Relaxed structures from a DFT study of Br on O's site in HfO2 (P42/nmc)

They can include metastable forms and reference structures, such as a clean host or a free molecule. Learned potentials proposed many of the starting structures, and made any amorphous part.

A periodic cell (BrHf20O39, charge +5), relaxed in r2SCAN with forces of up to 0.33 eV/Å left:
60
Lattice="3.5764 7.1528 -5.2019 3.5764 7.1528 5.2019 7.1528 -3.5764 -5.2019" pbc="T T T"
O 9.687 2.526 -7.851
O 8.068 4.548 -7.677
Hf 6.338 4.434 -6.514
Hf 9.883 4.557 -6.435
O 6.468 6.229 -5.604
O 10.067 6.4 -5.527
O 6.241 2.666 -5.437
O 9.879 2.703 -5.407
O 13.768 10.267 -5.159
O 8.163 4.498 -5.07
O 8.103 8.086 -5.135
O 8.096 0.957 -4.928
O 4.435 4.43 -4.944
O 11.95 8.281 -4.936
Hf 4.457 2.559 -3.96
Hf 7.948 6.283 -3.997
Hf 11.67 6.414 -4.009
Hf 8.075 2.805 -3.929
Hf 8.092 9.72 -3.852
Hf 11.575 9.974 -3.866
Hf 8.151 -0.501 -3.567
Hf 4.337 5.863 -3.54
O 9.823 6.028 -3.002
O 6.336 -0.902 -2.871
O 6.191 6.216 -2.929
O 2.664 2.449 -2.825
O 6.26 2.695 -2.849
O 9.858 2.887 -2.788
O 9.842 9.822 -2.802
O 6.375 9.992 -2.668
O 4.715 0.86 -2.562
O 7.84 4.507 -2.552
O 8.009 7.969 -2.477
O 4.47 8.017 -2.448
O 8.165 11.8 -2.362
O 8.154 1.041 -2.285
O 4.345 4.309 -2.285
O 11.521 7.839 -2.338
Hf 3.035 0.768 -1.56
Hf 9.497 4.607 -1.53
Hf 6.325 1.015 -1.302
Hf 6.203 4.369 -1.342
Hf 9.751 8.055 -1.332
Hf 2.507 4.515 -1.225
Hf 6.207 7.974 -1.238
Hf 6.433 11.6 -1.247
O 5.946 6.126 -0.38
O 9.698 6.292 -0.338
O 6.263 2.701 -0.154
O 6.227 9.83 -0.223
O 2.313 2.251 0.023
O 7.984 4.474 0.065
O 7.917 7.992 0.125
Br 0.915 0.881 0.182
O 4.114 4.237 0.272
O 4.462 8.063 0.331
Hf 4.431 6.114 1.175
Hf 8.171 6.24 1.237
O 6.277 6.52 2.151
O 4.474 8.031 3.61

A periodic cell (BrHf20O39, charge +4, atomic moments summing to 0.9 μB), relaxed in r2SCAN with forces of up to 0.35 eV/Å left:
60
Lattice="3.5764 7.1528 -5.2019 3.5764 7.1528 5.2019 7.1528 -3.5764 -5.2019" pbc="T T T"
O 9.672 2.508 -7.863
O 8.093 4.518 -7.661
Hf 6.358 4.441 -6.528
Hf 9.873 4.549 -6.421
O 6.495 6.233 -5.64
O 6.251 2.667 -5.453
O 10.045 6.383 -5.513
O 9.881 2.715 -5.401
O 13.769 10.191 -5.239
O 8.078 8.099 -5.117
O 8.138 4.493 -5.047
O 8.111 0.945 -4.868
O 4.431 4.436 -4.877
O 11.94 8.256 -4.87
Hf 4.488 2.577 -3.957
Hf 7.928 6.304 -4.019
Hf 8.046 2.785 -3.931
Hf 11.683 6.392 -3.93
Hf 8.087 9.719 -3.859
Hf 11.582 9.979 -3.885
Hf 8.168 -0.561 -3.557
Hf 4.331 5.926 -3.522
O 9.765 6.147 -3.006
O 6.329 -0.925 -2.885
O 6.208 6.24 -2.932
O 2.755 2.572 -2.808
O 6.261 2.697 -2.845
O 9.777 2.776 -2.78
O 9.845 9.824 -2.82
O 6.385 9.99 -2.668
O 4.676 0.849 -2.543
O 7.884 4.514 -2.54
O 7.986 8.003 -2.455
O 11.532 7.798 -2.258
O 4.465 8.003 -2.303
O 8.152 11.834 -2.281
O 8.11 0.953 -2.221
O 4.397 4.406 -2.211
Hf 2.939 0.754 -1.633
Hf 9.597 4.622 -1.604
Hf 6.279 0.988 -1.292
Hf 6.257 4.405 -1.331
Hf 9.735 8.048 -1.346
Hf 2.537 4.495 -1.192
Hf 6.214 7.988 -1.223
Hf 6.403 11.621 -1.208
O 5.965 6.143 -0.356
O 9.673 6.291 -0.374
O 6.26 2.706 -0.172
O 6.22 9.822 -0.206
O 2.29 2.291 -0.047
Br 0.907 0.868 0.077
O 8.015 4.464 0.075
O 7.942 8.001 0.148
O 4.094 4.258 0.347
O 4.458 8.064 0.422
Hf 8.194 6.223 1.219
Hf 4.416 6.138 1.253
O 6.328 6.41 2.145
O 4.472 8.047 2.926

A periodic cell (BrHf20O39, charge +7), relaxed in r2SCAN with forces of up to 0.20 eV/Å left:
60
Lattice="3.5764 7.1528 -5.2019 3.5764 7.1528 5.2019 7.1528 -3.5764 -5.2019" pbc="T T T"
O 9.767 2.533 -7.937
O 8.079 4.456 -7.686
Hf 6.275 4.448 -6.581
Hf 9.893 4.631 -6.452
O 6.259 2.687 -5.465
O 9.762 2.793 -5.424
O 10.054 6.412 -5.381
O 6.701 -1.303 -5.304
O 5.828 6.654 -5.302
O 13.861 10.244 -5.291
O 8.047 8.057 -5.176
O 7.886 4.736 -5.138
O 8.03 0.96 -4.983
O 4.485 4.405 -4.985
O 12.022 8.236 -4.978
Hf 4.537 2.511 -4.032
Hf 7.977 2.856 -4.036
Hf 11.72 6.41 -4.01
Hf 8.003 6.374 -3.856
Hf 8.069 9.768 -3.854
Hf 11.601 9.904 -3.853
Hf 8.084 -0.523 -3.586
Hf 4.434 5.888 -3.589
O 6.258 2.68 -2.852
O 2.723 2.49 -2.843
O 9.792 2.873 -2.844
O 9.762 6.15 -2.781
O 6.281 -0.884 -2.738
O 6.232 6.249 -2.732
O 9.834 9.835 -2.75
O 6.329 9.988 -2.737
O 4.708 0.871 -2.617
O 7.804 4.492 -2.617
O 8.011 8.064 -2.484
O 11.557 7.925 -2.438
O 4.472 8.05 -2.376
O 8.113 11.746 -2.441
O 8.125 1.004 -2.303
O 4.392 4.357 -2.31
Hf 3.069 0.901 -1.593
Hf 9.446 4.463 -1.6
Hf 9.815 8.083 -1.384
Hf 6.311 0.986 -1.313
Hf 6.201 4.378 -1.31
Hf 2.532 4.583 -1.271
Hf 6.408 11.509 -1.271
Hf 6.198 7.888 -1.244
O 6.052 6.105 -0.172
O 6.334 9.724 -0.223
O 2.233 2.275 -0.089
O 6.261 2.682 -0.123
Br 0.89 0.894 -0.025
O 8.05 4.46 0.025
O 8.215 7.783 0.063
O 4.082 4.283 0.217
O 4.475 8.046 0.4
Hf 4.372 6.109 1.191
Hf 8.079 6.145 1.344
O 6.328 6.369 2.423
O 4.471 8.042 3.432

A periodic cell (BrHf20O39, charge +6, atomic moments summing to 0.9 μB), relaxed in r2SCAN with forces of up to 0.23 eV/Å left:
60
Lattice="3.5764 7.1528 -5.2019 3.5764 7.1528 5.2019 7.1528 -3.5764 -5.2019" pbc="T T T"
O 9.765 2.546 -7.939
O 8.071 4.442 -7.688
Hf 6.279 4.509 -6.569
Hf 9.899 4.644 -6.449
O 6.256 2.711 -5.488
O 9.7 2.839 -5.423
O 5.896 6.552 -5.361
O 6.766 -1.37 -5.291
O 9.996 6.422 -5.34
O 13.891 10.19 -5.341
O 8 8.09 -5.202
O 7.875 4.748 -5.135
O 8.024 0.974 -4.9
O 4.462 4.371 -4.882
O 12.081 8.176 -4.849
Hf 4.558 2.455 -4.076
Hf 7.961 2.892 -4.068
Hf 11.694 6.335 -3.895
Hf 8.002 6.415 -3.903
Hf 8.038 9.776 -3.889
Hf 11.602 9.885 -3.857
Hf 8.08 -0.528 -3.559
Hf 4.433 5.876 -3.56
O 6.253 2.682 -2.852
O 2.795 2.621 -2.842
O 9.711 2.76 -2.848
O 9.737 6.237 -2.769
O 6.256 6.256 -2.751
O 9.811 9.84 -2.786
O 6.243 -0.879 -2.743
O 6.329 9.996 -2.732
O 4.619 0.862 -2.632
O 7.883 4.505 -2.621
O 7.984 8.088 -2.506
O 4.465 8.069 -2.355
O 11.566 7.917 -2.345
O 8.089 11.804 -2.321
O 8.078 0.89 -2.154
O 4.436 4.483 -2.142
Hf 2.921 0.928 -1.681
Hf 9.59 4.442 -1.682
Hf 9.784 8.124 -1.431
Hf 6.214 0.971 -1.327
Hf 6.3 4.397 -1.315
Hf 6.171 7.879 -1.261
Hf 2.551 4.609 -1.214
Hf 6.382 11.48 -1.21
O 6.405 9.657 -0.218
O 2.248 2.31 -0.099
O 6.263 2.684 -0.145
O 6.112 6.11 -0.146
Br 0.917 0.852 0.031
O 8.111 4.425 0.011
O 8.306 7.739 0.05
O 4.463 8.049 0.271
O 4.019 4.35 0.353
Hf 8.067 6.098 1.31
Hf 4.385 6.188 1.303
O 6.337 6.306 2.395
O 4.465 8.054 2.778

A periodic cell (BrHf20O39, charge +7), relaxed in HSE06 with forces of up to 0.13 eV/Å left:
60
Lattice="3.5764 7.1528 -5.2019 3.5764 7.1528 5.2019 7.1528 -3.5764 -5.2019" pbc="T T T"
O 9.769 2.543 -7.929
O 8.076 4.456 -7.7
Hf 6.272 4.453 -6.578
Hf 9.887 4.625 -6.448
O 6.259 2.687 -5.439
O 9.76 2.779 -5.411
O 10.042 6.411 -5.365
O 6.725 -1.34 -5.289
O 5.809 6.683 -5.292
O 13.887 10.271 -5.288
O 7.894 4.731 -5.153
O 8.048 8.06 -5.188
O 8.023 0.94 -5.007
O 4.491 4.424 -5.008
O 12.014 8.245 -5.007
Hf 4.536 2.53 -4.028
Hf 7.979 2.837 -4.032
Hf 11.723 6.418 -4.021
Hf 8.015 6.37 -3.856
Hf 8.077 9.77 -3.849
Hf 11.593 9.902 -3.849
Hf 8.081 -0.544 -3.584
Hf 4.438 5.909 -3.587
O 2.715 2.509 -2.824
O 6.258 2.68 -2.824
O 9.799 2.856 -2.826
O 9.768 6.162 -2.76
O 6.276 -0.882 -2.722
O 6.238 6.248 -2.717
O 9.834 9.836 -2.726
O 6.326 9.98 -2.728
O 4.702 0.87 -2.636
O 7.811 4.494 -2.637
O 11.554 7.939 -2.468
O 8.013 8.065 -2.499
O 8.115 11.734 -2.47
O 4.472 8.05 -2.375
O 8.122 1.011 -2.328
O 4.396 4.35 -2.335
Hf 3.068 0.902 -1.59
Hf 9.448 4.462 -1.597
Hf 9.817 8.081 -1.384
Hf 6.311 0.988 -1.316
Hf 6.202 4.375 -1.313
Hf 2.532 4.567 -1.286
Hf 6.409 11.527 -1.285
Hf 6.204 7.894 -1.241
O 6.061 6.106 -0.157
O 6.336 9.737 -0.208
O 2.207 2.246 -0.084
O 6.261 2.682 -0.099
Br 0.891 0.893 -0.024
O 8.05 4.458 0.013
O 8.208 7.786 0.047
O 4.089 4.274 0.188
O 4.474 8.046 0.391
Hf 4.369 6.101 1.18
Hf 8.068 6.148 1.345
O 6.322 6.359 2.441
O 4.472 8.041 3.472

A periodic cell (BrHf20O39, charge +6, net moment 1 μB), relaxed in HSE06 with forces of up to 0.20 eV/Å left:
60
Lattice="3.5764 7.1528 -5.2019 3.5764 7.1528 5.2019 7.1528 -3.5764 -5.2019" pbc="T T T"
O 9.775 2.583 -7.938
O 8.03 4.46 -7.682
Hf 6.26 4.61 -6.49
Hf 9.864 4.615 -6.431
O 6.243 2.752 -5.461
O 9.746 2.766 -5.415
O 6.093 6.407 -5.364
O 13.944 10.216 -5.37
O 10.009 6.43 -5.344
O 6.846 -1.486 -5.244
O 8.031 8.11 -5.211
O 8.022 4.664 -5.128
O 7.973 0.919 -4.975
O 4.428 4.392 -4.915
O 12.049 8.21 -4.914
Hf 4.548 2.487 -4.053
Hf 7.973 2.818 -4.063
Hf 7.959 6.394 -3.941
Hf 11.699 6.369 -3.933
Hf 8.036 9.776 -3.875
Hf 11.567 9.878 -3.822
Hf 4.441 5.903 -3.574
Hf 8.081 -0.558 -3.545
O 2.772 2.65 -2.773
O 6.24 2.67 -2.831
O 9.725 2.767 -2.833
O 9.789 9.817 -2.777
O 6.231 -0.875 -2.739
O 9.722 6.243 -2.737
O 6.242 6.271 -2.727
O 6.33 9.998 -2.683
O 4.614 0.864 -2.637
O 7.837 4.491 -2.649
O 7.957 8.081 -2.517
O 11.554 7.986 -2.427
O 4.47 8.108 -2.365
O 8.103 11.787 -2.357
O 8.084 0.952 -2.237
O 4.439 4.462 -2.203
Hf 9.532 4.454 -1.689
Hf 2.952 0.916 -1.626
Hf 9.774 8.173 -1.452
Hf 6.238 0.982 -1.335
Hf 6.278 4.397 -1.308
Hf 2.556 4.556 -1.261
Hf 6.18 7.903 -1.26
Hf 6.383 11.511 -1.228
O 6.348 9.677 -0.165
O 6.281 2.697 -0.127
O 6.111 6.121 -0.137
Br 0.909 0.836 -0.017
O 2.253 2.275 -0.031
O 8.126 4.455 -0.008
O 8.3 7.762 0.045
O 4.052 4.321 0.297
O 4.435 8.045 0.327
Hf 8.024 6.117 1.323
Hf 4.373 6.151 1.269
O 6.308 6.335 2.394
O 4.459 8.061 2.877

A periodic cell (BrHf20O39, charge +5), relaxed in HSE06 with forces of up to 0.23 eV/Å left:
60
Lattice="3.5764 7.1528 -5.2019 3.5764 7.1528 5.2019 7.1528 -3.5764 -5.2019" pbc="T T T"
O 9.693 2.535 -7.842
O 8.066 4.548 -7.693
Hf 6.336 4.442 -6.514
Hf 9.887 4.556 -6.435
O 6.457 6.235 -5.581
O 10.065 6.402 -5.506
O 6.243 2.667 -5.421
O 9.872 2.697 -5.392
O 8.107 8.09 -5.154
O 13.785 10.303 -5.151
O 8.162 4.497 -5.087
O 4.436 4.449 -4.96
O 11.952 8.289 -4.962
O 8.095 0.935 -4.947
Hf 4.457 2.57 -3.966
Hf 7.948 6.288 -3.998
Hf 11.669 6.42 -4.014
Hf 8.073 2.791 -3.939
Hf 11.572 9.973 -3.863
Hf 8.097 9.722 -3.847
Hf 8.146 -0.533 -3.568
Hf 4.347 5.897 -3.546
O 9.823 6.038 -2.981
O 6.198 6.221 -2.897
O 6.33 -0.898 -2.842
O 2.663 2.464 -2.801
O 6.261 2.695 -2.834
O 9.858 2.878 -2.769
O 9.843 9.822 -2.784
O 6.373 9.984 -2.656
O 4.716 0.864 -2.585
O 7.838 4.504 -2.577
O 8.013 7.97 -2.491
O 11.52 7.854 -2.366
O 4.469 8.021 -2.45
O 8.166 11.788 -2.387
O 8.152 1.038 -2.31
O 4.35 4.316 -2.311
Hf 3.046 0.771 -1.562
Hf 9.488 4.602 -1.533
Hf 6.325 1.013 -1.307
Hf 6.202 4.368 -1.345
Hf 9.756 8.047 -1.33
Hf 6.432 11.608 -1.257
Hf 2.509 4.505 -1.237
Hf 6.202 7.977 -1.241
O 5.951 6.124 -0.36
O 9.704 6.285 -0.317
O 6.231 9.836 -0.203
O 6.263 2.7 -0.137
O 2.292 2.203 0.037
O 7.981 4.47 0.045
O 7.918 7.993 0.108
Br 0.913 0.879 0.174
O 4.109 4.226 0.247
O 4.461 8.061 0.329
Hf 4.429 6.104 1.173
Hf 8.172 6.237 1.237
O 6.276 6.513 2.171
O 4.474 8.03 3.645

A periodic cell (BrHf20O39, charge +4, net moment 1 μB), relaxed in HSE06 with forces of up to 0.12 eV/Å left:
60
Lattice="3.5764 7.1528 -5.2019 3.5764 7.1528 5.2019 7.1528 -3.5764 -5.2019" pbc="T T T"
O 9.679 2.521 -7.856
O 8.089 4.519 -7.676
Hf 6.355 4.445 -6.524
Hf 9.869 4.545 -6.418
O 6.492 6.233 -5.615
O 10.039 6.384 -5.492
O 6.253 2.666 -5.435
O 9.879 2.705 -5.387
O 13.78 10.207 -5.233
O 8.139 4.487 -5.06
O 8.073 8.107 -5.137
O 8.106 0.926 -4.89
O 4.439 4.453 -4.901
O 11.929 8.258 -4.9
Hf 4.486 2.591 -3.958
Hf 7.933 6.305 -4.013
Hf 8.048 2.772 -3.936
Hf 11.68 6.391 -3.931
Hf 8.092 9.722 -3.852
Hf 11.58 9.977 -3.883
Hf 8.161 -0.59 -3.561
Hf 4.338 5.955 -3.533
O 9.764 6.148 -2.984
O 6.325 -0.93 -2.861
O 6.21 6.249 -2.907
O 2.756 2.58 -2.784
O 6.261 2.695 -2.827
O 9.774 2.769 -2.76
O 9.847 9.823 -2.802
O 6.38 9.98 -2.659
O 4.685 0.85 -2.56
O 7.874 4.513 -2.559
O 7.99 8.002 -2.469
O 11.532 7.815 -2.288
O 4.465 8.009 -2.313
O 8.153 11.818 -2.312
O 8.11 0.952 -2.25
O 4.399 4.409 -2.242
Hf 2.959 0.757 -1.624
Hf 9.576 4.618 -1.597
Hf 6.288 0.991 -1.291
Hf 6.249 4.404 -1.335
Hf 9.739 8.042 -1.342
Hf 2.54 4.484 -1.207
Hf 6.217 7.992 -1.22
Hf 6.402 11.634 -1.218
O 9.675 6.29 -0.352
O 5.972 6.142 -0.335
O 6.26 2.708 -0.153
O 6.221 9.832 -0.189
O 2.27 2.263 -0.038
Br 0.904 0.869 0.064
O 8.02 4.459 0.054
O 7.94 8.009 0.136
O 4.1 4.252 0.319
O 4.459 8.063 0.421
Hf 8.191 6.223 1.222
Hf 4.418 6.136 1.252
O 6.331 6.408 2.167
O 4.472 8.046 2.949

A periodic cell (BrHf20O39, charge +7), relaxed in DD-RSH-CAM with forces of up to 0.16 eV/Å left:
60
Lattice="3.5764 7.1528 -5.2019 3.5764 7.1528 5.2019 7.1528 -3.5764 -5.2019" pbc="T T T"
O 9.769 2.545 -7.938
O 8.074 4.455 -7.7
Hf 6.272 4.448 -6.583
Hf 9.886 4.628 -6.447
O 6.259 2.687 -5.443
O 9.759 2.784 -5.414
O 10.047 6.413 -5.369
O 6.742 -1.358 -5.293
O 5.794 6.7 -5.297
O 13.902 10.286 -5.294
O 8.046 8.058 -5.186
O 7.887 4.733 -5.15
O 8.028 0.942 -5.004
O 4.486 4.422 -5.005
O 12.018 8.244 -5.004
Hf 4.537 2.529 -4.027
Hf 7.978 2.838 -4.031
Hf 11.726 6.417 -4.02
Hf 8.016 6.369 -3.851
Hf 8.078 9.77 -3.852
Hf 11.592 9.902 -3.851
Hf 8.08 -0.549 -3.589
Hf 4.438 5.914 -3.593
O 2.719 2.505 -2.828
O 6.258 2.68 -2.829
O 9.795 2.86 -2.831
O 9.764 6.163 -2.757
O 6.274 -0.885 -2.728
O 6.239 6.251 -2.723
O 9.834 9.837 -2.732
O 6.327 9.978 -2.737
O 4.701 0.871 -2.632
O 7.811 4.493 -2.633
O 11.556 7.942 -2.465
O 8.015 8.066 -2.499
O 8.114 11.732 -2.466
O 8.12 0.998 -2.326
O 4.398 4.364 -2.333
O 4.471 8.051 -2.345
Hf 3.066 0.901 -1.59
Hf 9.45 4.462 -1.596
Hf 9.817 8.087 -1.388
Hf 6.311 0.985 -1.32
Hf 6.202 4.378 -1.316
Hf 2.534 4.579 -1.288
Hf 6.407 11.514 -1.286
Hf 6.204 7.891 -1.24
O 6.056 6.104 -0.161
O 6.337 9.732 -0.212
O 2.192 2.229 -0.09
O 6.261 2.682 -0.108
Br 0.891 0.892 -0.021
O 8.051 4.46 0.015
O 8.215 7.785 0.051
O 4.085 4.275 0.191
O 4.474 8.046 0.406
Hf 4.367 6.102 1.181
Hf 8.068 6.149 1.35
O 6.325 6.357 2.443
O 4.472 8.041 3.491

A periodic cell (BrHf20O39, charge +6, net moment 1 μB), relaxed in DD-RSH-CAM with forces of up to 0.15 eV/Å left:
60
Lattice="3.5764 7.1528 -5.2019 3.5764 7.1528 5.2019 7.1528 -3.5764 -5.2019" pbc="T T T"
O 9.772 2.572 -7.944
O 8.033 4.462 -7.67
Hf 6.258 4.603 -6.488
Hf 9.861 4.612 -6.424
O 6.24 2.753 -5.465
O 9.773 2.753 -5.418
O 6.118 6.385 -5.355
O 10.031 6.423 -5.368
O 13.942 10.245 -5.352
O 6.857 -1.475 -5.266
O 8.037 8.098 -5.199
O 8.035 4.648 -5.114
O 7.984 0.925 -4.976
O 4.417 4.398 -4.925
O 12.034 8.226 -4.933
Hf 7.968 2.809 -4.053
Hf 4.539 2.504 -4.033
Hf 11.698 6.392 -3.953
Hf 7.937 6.374 -3.927
Hf 8.035 9.765 -3.888
Hf 11.572 9.894 -3.83
Hf 8.091 -0.559 -3.556
Hf 4.432 5.907 -3.584
O 6.242 -0.883 -2.759
O 2.763 2.621 -2.786
O 6.241 2.66 -2.838
O 9.716 2.783 -2.835
O 9.79 9.807 -2.794
O 9.716 6.234 -2.74
O 6.226 6.275 -2.724
O 6.338 10.005 -2.7
O 4.621 0.863 -2.619
O 7.812 4.49 -2.632
O 7.956 8.077 -2.512
O 11.553 7.976 -2.425
O 8.102 11.796 -2.358
O 8.09 0.949 -2.256
O 4.474 8.109 -2.316
O 4.431 4.439 -2.24
Hf 9.508 4.46 -1.688
Hf 2.962 0.909 -1.606
Hf 9.771 8.183 -1.453
Hf 6.256 0.977 -1.332
Hf 6.245 4.401 -1.291
Hf 2.556 4.555 -1.261
Hf 6.196 7.902 -1.248
Hf 6.385 11.503 -1.238
O 6.332 9.691 -0.176
O 6.286 2.691 -0.138
O 6.095 6.129 -0.14
Br 0.896 0.853 -0.027
O 2.262 2.294 -0.041
O 8.117 4.469 0.007
O 8.283 7.776 0.053
O 4.105 4.314 0.266
O 4.436 8.049 0.395
Hf 4.372 6.142 1.262
Hf 8.029 6.132 1.342
O 6.316 6.338 2.406
O 4.453 8.044 2.877

A periodic cell (BrHf20O39, charge +5), relaxed in DD-RSH-CAM with forces of up to 0.22 eV/Å left:
60
Lattice="3.5764 7.1528 -5.2019 3.5764 7.1528 5.2019 7.1528 -3.5764 -5.2019" pbc="T T T"
O 9.693 2.536 -7.849
O 8.066 4.546 -7.692
Hf 6.337 4.442 -6.516
Hf 9.886 4.558 -6.434
O 6.466 6.232 -5.588
O 10.067 6.402 -5.508
O 6.243 2.667 -5.425
O 9.874 2.7 -5.395
O 8.106 8.091 -5.152
O 13.797 10.317 -5.155
O 8.161 4.495 -5.082
O 4.428 4.448 -4.955
O 11.952 8.288 -4.959
O 8.104 0.934 -4.941
Hf 4.457 2.571 -3.964
Hf 7.947 6.286 -3.998
Hf 11.669 6.419 -4.014
Hf 8.073 2.791 -3.937
Hf 11.57 9.973 -3.863
Hf 8.099 9.722 -3.848
Hf 8.148 -0.536 -3.568
Hf 4.347 5.902 -3.547
O 9.821 6.038 -2.982
O 6.199 6.218 -2.9
O 6.33 -0.896 -2.847
O 2.666 2.461 -2.805
O 6.26 2.694 -2.836
O 9.855 2.88 -2.774
O 9.843 9.823 -2.789
O 6.374 9.983 -2.661
O 4.715 0.865 -2.581
O 7.838 4.502 -2.574
O 8.013 7.972 -2.489
O 11.521 7.856 -2.361
O 4.469 8.021 -2.428
O 8.165 11.786 -2.382
O 8.151 1.03 -2.307
O 4.351 4.326 -2.309
Hf 3.048 0.769 -1.564
Hf 9.485 4.603 -1.535
Hf 6.325 1.012 -1.309
Hf 6.201 4.369 -1.347
Hf 9.754 8.048 -1.331
Hf 6.43 11.597 -1.258
Hf 2.512 4.516 -1.238
Hf 6.203 7.975 -1.237
O 5.952 6.123 -0.36
O 9.692 6.288 -0.327
O 6.229 9.833 -0.206
O 6.263 2.699 -0.144
O 2.28 2.188 0.035
O 7.982 4.468 0.047
O 7.92 7.996 0.113
Br 0.912 0.88 0.167
O 4.108 4.227 0.25
O 4.461 8.061 0.336
Hf 4.429 6.105 1.172
Hf 8.173 6.238 1.236
O 6.277 6.512 2.171
O 4.474 8.031 3.654

A periodic cell (BrHf20O39, charge +4, net moment 1 μB), relaxed in DD-RSH-CAM with forces of up to 0.14 eV/Å left:
60
Lattice="3.5764 7.1528 -5.2019 3.5764 7.1528 5.2019 7.1528 -3.5764 -5.2019" pbc="T T T"
O 9.679 2.523 -7.861
O 8.089 4.516 -7.674
Hf 6.357 4.444 -6.525
Hf 9.868 4.546 -6.416
O 6.505 6.23 -5.622
O 10.041 6.383 -5.493
O 6.252 2.666 -5.439
O 9.882 2.706 -5.389
O 13.783 10.212 -5.234
O 8.14 4.484 -5.055
O 8.074 8.106 -5.133
O 8.114 0.926 -4.886
O 4.432 4.451 -4.897
O 11.925 8.257 -4.9
Hf 4.484 2.592 -3.955
Hf 7.934 6.302 -4.012
Hf 8.05 2.772 -3.933
Hf 11.678 6.393 -3.932
Hf 8.094 9.721 -3.853
Hf 11.58 9.978 -3.885
Hf 8.165 -0.59 -3.56
Hf 4.335 5.957 -3.535
O 9.762 6.144 -2.984
O 6.327 -0.926 -2.867
O 6.209 6.245 -2.912
O 2.757 2.576 -2.787
O 6.261 2.695 -2.83
O 9.774 2.772 -2.763
O 9.847 9.824 -2.807
O 6.383 9.98 -2.663
O 4.686 0.851 -2.554
O 7.872 4.51 -2.554
O 7.99 8.005 -2.467
O 11.533 7.817 -2.285
O 4.466 8.009 -2.293
O 8.153 11.816 -2.309
O 8.111 0.949 -2.248
O 4.397 4.414 -2.242
Hf 2.964 0.755 -1.624
Hf 9.571 4.618 -1.596
Hf 6.29 0.99 -1.291
Hf 6.245 4.404 -1.335
Hf 9.737 8.044 -1.343
Hf 2.541 4.493 -1.208
Hf 6.218 7.991 -1.216
Hf 6.401 11.628 -1.217
O 9.659 6.293 -0.36
O 5.973 6.142 -0.335
O 6.261 2.707 -0.161
O 6.218 9.832 -0.191
O 2.265 2.256 -0.037
Br 0.904 0.872 0.064
O 8.019 4.459 0.058
O 7.939 8.013 0.142
O 4.104 4.252 0.318
O 4.459 8.062 0.433
Hf 4.419 6.134 1.249
Hf 8.19 6.226 1.222
O 6.332 6.411 2.168
O 4.472 8.046 2.93
